Computed values

Formula, Space group, Case, Method, Remark, Result, experiment
Zr2Cu2GeSiP2, "P-4m2, #115", -, PET-MAD-S 1.6 (machine-learned potential), -, modulus of rigidity (Hill average) 82.97 GPa; isotropic Young's modulus in the Voigt–Reuss–Hill (VRH) scheme 203.8 GPa; single-crystal elastic constant C11 241.5 GPa; single-crystal elastic constant C12 80.65 GPa; single-crystal elastic constant C13 70.21 GPa; single-crystal elastic constant C33 203.8 GPa, -
orthorhombic palladium monosilicide, -, -2.4% uniaxial strain along [001], PET-OMat-S (machine-learned potential), -, minimum optical phonon frequency ω_min at the Γ point (imaginary modes negative) 77.75 cm⁻¹, -
Pt2SSeTe2, "Cm, #8", -, optPBE-vdW, -, calculated E_gap 0.00 eV, -
Au2CdSnSeSTe2, Cm, -, PET-MAD-S 1.6 (machine-learned potential), -, minimum optical phonon frequency ω_min at the Γ point (imaginary modes negative) -31.13 cm⁻¹, -
Al3P2As, I-4m2, +0.5% biaxial strain in the (001) plane, DFT-LDA, -, volume per atom 21.0 Å^3/atom, -
CuIr3, "Cmmm, #65", -, WC, -, calculated E_gap 0.00 eV, -
MnRu4Ga3, "R-3m, #166", -, PET-OMat-S (machine-learned potential), not the ground state, ΔH_f -0.25 eV/atom, -
Sr2GaNbO6, "Fm-3m, #225", -, DFT (r2SCAN), -, minimum optical phonon frequency ω_min at the Γ point (imaginary modes negative) -94.80 cm⁻¹; average ε_∞ 4.377; static refractive index n(0) averaged over directions 2.092; optical anisotropy Δn (n_e − n_o) 0.000, -
CeFeGe3, I4mm, at 5 GPa, DFT (r2SCAN), -, minimum optical phonon frequency ω_min at the Γ point (imaginary modes negative) 110.3 cm⁻¹, -
LaTaO4, I41/a, +3.6% biaxial strain in the (001) plane, DFT (PBEsol), without LO-TO splitting, maximum zone-center phonon frequency (no LO-TO splitting) 791 cm⁻¹, "unstrained LaTaO4 (P21/c): highest zone-centre phonon = 832 cm⁻¹ (polycrystal, 97.5% dense, infrared reflectivity fit)"
Y2ZnSi, "Amm2, #38", -, PET-MAD-S 1.6 (machine-learned potential), -, minimum optical phonon frequency ω_min at the Γ point (imaginary modes negative) 117.5 cm⁻¹, -
LaCoSi2, Cmcm, -, DFT (r2SCAN), without LO-TO splitting, maximum zone-center phonon frequency (no LO-TO splitting) 386 cm⁻¹, -
BaAuGe2, "R-3m, #166", -, DFT (PBEsol), -, ΔH_f -0.51 eV/atom, -
OsSi4P4, "P1, #1", -, HISS, -, calculated lowest direct band-gap energy E_dir 2.938 eV, -
Pt3Pd, "I4/mmm, #139", -, PET-OMAD-S (machine-learned potential), without LO-TO splitting, maximum zone-center phonon frequency (no LO-TO splitting) 210 cm⁻¹, -
FrAgCu2TeSe, "Cm, #8", 1 + 1 superlattice, DFT (r2SCAN), -, average ε_∞ 4.999; static refractive index n(0) averaged over directions 2.236, -
Zr3Pt3Ge2C, "I-4m2, #119", -, mBEEF, -, calculated lowest direct band-gap energy E_dir 0.514 eV, -
cesium hexafluoroiodate(V) (CsIF6), "R-3m, #166", -, DFT (r2SCAN), -, volume per atom 19.9 Å^3/atom, -
NaMgIrH6, F-43m, -, TASK, -, average electron effective mass 0.48 m₀, -
Zn4O3S, "I-42m, #121", at 12 GPa, hybrid DFT (HSE06), -, calculated lowest direct band-gap energy E_dir 2.529 eV, -
B19 TiAu, Pmma, +1.5% biaxial strain in the (001) plane, rVV10, -, volume per atom 17.8 Å^3/atom, unstrained TiAu (Pm-3m): volume = 17.23 Å³/atom (diffraction)
Y2PtAl, "Amm2, #38", -, DFT (r2SCAN), -, volume per atom 23.7 Å^3/atom, -
Cd2Hg2ZnSe5, R3m, -, PET-OMat-S (machine-learned potential), without LO-TO splitting, maximum zone-center phonon frequency (no LO-TO splitting) 203 cm⁻¹, -
MgZnO2, Pmmn, +3% biaxial strain in the (100) plane, DFT-LDA, -, calculated E_gap 2.17 eV, Mg0.5Zn0.5O (alloy): band gap = 4.5 eV (film)